Task: estimate the rVV10 result for SnWS4 (P-6m2) (remark: without LO-TO splitting).
Answer: highest optical phonon frequency at Γ 387 cm⁻¹

Task: estimate the r2SCAN+rVV10 result for TiRu₃O₈ (C2/m, monoclinic) (remark: doubtful: it includes the strain energy of another functional's geometry).
Answer: formation energy per atom -1.7 eV/atom

Q: What does PBE+D3(BJ) give for CuAuClI (Pmm2, orthorhombic) (at the lattice parameters of NaAuClI)?
A: The average nearest-neighbor distance ⟨dNN⟩ is 2.626 Å and the ⟨dNN⟩ (Cu site, 2-fold coordination) is 2.572 Å.

Task: estimate the SevenNet-0+D3(BJ) (machine-learned potential) result for Ga₄Te₂SeS (P3m1, trigonal).
Answer: lowest zone-centre optic mode frequency (negative when imaginary) 17.46 cm⁻¹

Task: estimate the GGA-PBE result for stannite Cu₂ZnSiTe₄ (I4̄2m, tetragonal).
Answer: V/N 27 Å³ per atom

Task: estimate the rev-vdW-DF2 result for NaAl₂As₂ (R3̄m, rhombohedral).
Answer: D(E) averaged from about 0.2 eV below to about 0.2 eV above EF 0.193 states/eV per atom, direction-averaged Drude plasma frequency 3.083 eV, Drude ħω_p (ab-plane component) 3.585 eV, bare c-axis plasma frequency ωp,c 1.671 eV, mean ρ0 × λ over crystal directions 35.25 10⁻¹⁶ Ω m² and product of resistivity and electron mean free path in the ab plane 26.13 10⁻¹⁶ Ω m²

Q: What does PBE+SOC give for Al2PAs (R3m) (on the lattice of Ga2PAs)?
A: The conduction-band effective mass is 0.32 m_e.

Q: What does GGA-PBEsol give for zinc-blende Si₀.₅Ge₀.₅ (shear strain of +2.25% between the [110] and [001] directions)?
A: The average nearest-neighbor distance ⟨dNN⟩ is 2.387 Å, the shortest Si–X distance (X in the first shell) is 2.387 Å and the longest Si–X distance (X = first-shell neighbor) is 2.411 Å.

Q: What does rSCAN give for Mn₅Cu₃ (I4/mmm, tetragonal) (remark: not the ground state; doubtful: it includes the strain energy of another functional's geometry)?
A: The formation energy per atom is 0.2 eV/atom.

Task: estimate the SevenNet-0+D3(BJ) (machine-learned potential) result for CdHgSTe (P3m1).
Answer: V/N 30 Å³ per atom

Q: What does PET-MAD-S 1.6 (machine-learned potential) give for K₂Au₃ (Immm, orthorhombic) ((001) in-plane biaxial strain of +3.6%, no out-of-plane cell relaxation)?
A: The energy difference ΔE with respect to the unstrained lattice is 26.40 meV atom⁻¹ and the mean in-plane stress σ∥ (positive = tensile) is 3.907 GPa.

Q: What does PET-MAD-S 1.6 (machine-learned potential) give for HfMn₂ (P6₃/mmc, hexagonal) (under biaxial strain of +1% in the (112̄0) plane)?
A: The V/N is 14 Å³ per atom.
As measured, unstrained HfMn2 (P63/mmc) has a volume of 14.79 Å³/atom (diffraction).

Task: estimate the GGA-PBEsol result for V₂CN (P3̄m1, trigonal) (↑↓↑↓ spin stacking of (101̄0) planes).
Answer: mass per unit volume 6.076 g/cm^3 and average nearest-neighbor distance ⟨dNN⟩ 2.066 Å

Q: What does GW (G0W0@PBE) give for Li₂VBiO₆ (R3, rhombohedral) (under biaxial strain of +2% in the (0001) plane)?
A: The computed lowest direct band-gap energy E_dir is 2.294 eV.

Q: What does SevenNet-0 (machine-learned potential) give for Sr₂CaO₃ (P3̄m1, trigonal)?
A: The compression modulus is 86 GPa.

Task: estimate the SevenNet-l3i5 (machine-learned potential) result for tetrataenite (NiFe) (10 GPa) (remark: without LO-TO splitting).
Answer: highest optical phonon frequency at Γ 269 cm⁻¹

Q: What does GGA-PBE give for CaCuOS (Pmmm, orthorhombic) (5 GPa)?
A: The longest Ca–X distance (X = first-shell neighbor) is 2.804 Å and the dilatation ΔV/V is -6.441 %.

Task: estimate the CHGNet 0.3.0 (machine-learned potential) result for HfNbCN (R3m) (+3% uniaxial strain along [1-100]).
Answer: V/N 12 Å³ per atom

Task: estimate the GGA-PBEsol result for tetragonal NaNbO3 (P4/mbm).
Answer: ΔE (vs. Pm3̄m phase) -13.24 meV atom⁻¹

Task: estimate the TPSS result for Fe₂CoPd (Cmmm, orthorhombic) (remark: doubtful: it includes the strain energy of another functional's geometry).
Answer: formation energy per atom 0.1 eV/atom

Task: estimate the PBE+D3(BJ) result for HfSn₄S₁₀ (P3̄m1, trigonal).
Answer: hole eff. mass (directional harmonic avg.) 1.026 m_e

Task: estimate the PBE+D3(BJ) result for ZnB₂I₈ (P3̄m1, trigonal).
Answer: mass per unit volume 4.351 g/cm^3, average nearest-neighbor distance ⟨dNN⟩ 2.304 Å, unit-cell parameter a 7.526 Å, cell parameter along the c axis 8.578 Å and ⟨dNN⟩ (Zn site, 6-fold coordination) 2.908 Å

Q: What does GGA-PBE give for NbMoSSe₃ (P3m1, trigonal) ([11̄00] axis strained uniaxially by +1%)?
A: The D(E) averaged from about 0.2 eV below to about 0.2 eV above EF is 0.454 states/eV per atom.

Task: estimate the GGA-PBE result for ordered AlAs₀.₅Sb₀.₅ (P4̄m2, tetragonal) (remark: without LO-TO splitting).
Answer: highest optical phonon frequency at Γ 347 cm⁻¹

Q: What does r2SCAN+D3(BJ) give for ordered WS₀.₇₅Se₁.₂₅ (P3m1, trigonal) ([0001] axis strained uniaxially by +1.5%)?
A: The unit-cell parameter a is 3.246 Å, the cell parameter along the c axis is 26.05 Å, the mass per unit volume is 8.567 g/cm^3, the average nearest-neighbor distance ⟨dNN⟩ is 2.480 Å, the shortest W–X distance (X in the first shell) is 2.416 Å and the longest W–X distance (X = first-shell neighbor) is 2.528 Å.

Q: What does AM05 give for LiPb2O6I (Fm-3m) (-3% biaxial strain in the (111) plane) (remark: doubtful)?
A: The hole eff. mass (directional harmonic avg.) is 1.019 m_e.

Q: What does GGA-PBE give for Sr₂CuS₃ (P6̄, hexagonal)?
A: The magnetic moment is 0.2 μ_B/atom.

Q: What does WC give for Pb₂CoZnS₄ (P4/mmm, tetragonal)?
A: The computed energy gap is 0.0 eV.

Task: estimate the GGA-PBE result for CHfSiO₆ (P1, triclinic) (under biaxial strain of +1% in the (100) plane).
Answer: computed energy gap 4.7 eV

Task: estimate the HSE06@PBE result for MgCdZn₄O₆ (P3m1, trigonal).
Answer: computed energy gap 1.8 eV

Q: What does r2SCAN meta-GGA give for HgCdSeTe (P2221)?
A: The energy relative to the Pmm2 ordering is -0.733 meV atom⁻¹.

Task: estimate the DFT-LDA result for TiSn2S6 (P-3m1) (+1.2% biaxial strain in the (0001) plane) (remark: doubtful: the gap is so narrow that the bands may be inverted).
Answer: hole eff. mass (directional harmonic avg.) 0.791 m_e